First-principles data

- Cr2MnN (C2221), no spin: DFT (r2SCAN) B$_{0}$ 298 GPa
- Y$_{2}$MgFeO$_{6}$ (P2$_{1}$/c, monoclinic): DFT (PBE) ρ$_{calc}$ 5.34 g/cm³, ΔE vs. competing phases 9 meV/atom, cohesive energy 6.05 eV/atom, Fermi-level density of states 0.26 per eV per atom
- K$_{2}$PtI$_{6}$ (P4/mnc, tetragonal): DFT (r2SCAN) enthalpy of formation -0.89 eV/atom
- monoclinic La$_{2}$NiMnO$_{6}$: DFT (PBE) max. atomic moment 2.55 μB, magnetization 0.49 T, E(lowest non-FM order) − E(FM) 5 meV per magnetic atom; vs experiment: saturation moment per atom 0.425 μB (B-site ordered monoclinic double perovskite, ceramic, 10 K, SQUID-VSM magnetometry); La2NiMnO6 (double perovskite): ordered moment 3 μB (ceramic, for Mn, neutron diffraction)
- L21 Ru$_{2}$TaGa: DFT (r2SCAN) ρ$_{calc}$ 12.94 g/cm³, ΔE vs. competing phases -170 meV/atom, cohesive energy 6.48 eV/atom, Fermi-level density of states 0.016 per eV per atom
- NbB$_{3}$ (P6/mmm, hexagonal): DFT (r2SCAN) enthalpy of formation -0.46 eV/atom
- Ra$_{3}$BiO$_{3}$Br$_{3}$ (P2$_{1}$/m, monoclinic): hybrid DFT (HSE06) theoretical direct band gap 4.72 eV, theoretical SOC-corrected band gap 4.65 eV
- Li$_{2}$CaCoO$_{4}$ (I-42m, tetragonal): DFT (r2SCAN) volume 10.8 A^3/atom